{"compound": "Co1 Cu2 Se4 Sn1", "space_group": "Fmm2", "system": "-3% uniaxial deformation along [001]", "method": "DFT-PBEsol", "V/N [Å3/atom]": 21.7, "observed": "unstrained Co1 Cu2 Se4 Sn1 (I-42m): volume 22.72 Å³/atom (diffraction)"}
{"compound": "Al1 Ga6 Sb7", "space_group": "R3m", "system": "+0.8% uniaxial deformation along [0001]", "method": "DFT-PBE", "V/N [Å3/atom]": 30.2}
{"compound": "Si2 Sr1", "space_group": "P4₁32", "system": "-3% (111) biaxial strain", "method": "DFT (r2SCAN)", "V/N [Å3/atom]": 22.3, "observed": "unstrained Si2 Sr1 (P4132): volume 23.26 Å³/atom (diffraction)"}
{"compound": "S1 Se2 Sn4 Te1", "space_group": "Pmm2", "method": "DFT-PBEsol", "V/N [Å3/atom]": 26.8}
{"compound": "Ge1 Pb1 Se1 Te1", "space_group": "R3m", "method": "DFT-PBEsol", "V/N [Å3/atom]": 27.3}
{"compound": "Cr1 Te3 Zn2", "space_group": "Imm2", "method": "SevenNet-0 (machine-learned potential)", "V/N [Å3/atom]": 29.9}
{"compound": "Pb3S2Se", "space_group": "P-3m1", "system": "-0.75% uniaxial strain along [0001]", "method": "SevenNet-0 (machine-learned potential)", "V/N [Å3/atom]": 28.0}
{"compound": "α-Fe", "method": "LAK", "remark": "doubtful", "V/N [Å3/atom]": 12.6, "observed": "volume 11.76 Å³/atom (298 K, diffraction)"}
{"compound": "SnGe", "space_group": "I-4m2", "system": "at 2 GPa", "method": "GFN1-xTB (tight binding)", "V/N [Å3/atom]": 19.6}
{"compound": "NaCl-type NaBr", "system": "external pressure of 4 GPa", "method": "DFT-PBE", "V/N [Å3/atom]": 23.8, "observed": "NaBr (Fm-3m) at ambient pressure: volume 26.64 Å³/atom (diffraction)"}
{"compound": "LiAlO2", "space_group": "P41212", "system": "-0.5% biaxial strain in the (001) plane", "method": "rigid-ion Morse (force field)", "V/N [Å3/atom]": 10.0, "observed": "unstrained LiAlO2 (P41212): volume 10.52 Å³/atom (diffraction)"}
{"compound": "CsCl-type FeAl", "system": "+1% (110) biaxial strain", "method": "DFT-PBEsol", "V/N [Å3/atom]": 11.7, "observed": "unstrained FeAl (Pm-3m): volume 12.32 Å³/atom (diffraction)"}
{"compound": "SrCaNb2O6", "space_group": "P4/mmm", "method": "MACE-MPA-0 (machine-learned potential)", "V/N [Å3/atom]": 13.4}
{"compound": "Bi1 Co1 S3", "space_group": "P4mm", "system": "-1% uniaxial deformation along [001]", "method": "PET-OMat-S (machine-learned potential)", "remark": "doubtful: it relaxed to a cell whose proportions differ from the given one's by over 8%", "V/N [Å3/atom]": 20.3}
{"compound": "ZrTi4N5", "space_group": "Immm", "method": "DFT (r2SCAN)", "V/N [Å3/atom]": 10.1}
{"compound": "Li2 Nb1 O6 Ta1", "space_group": "R3", "system": "+2% uniaxial deformation along [0001]", "method": "DFT-PBE", "V/N [Å3/atom]": 11.0}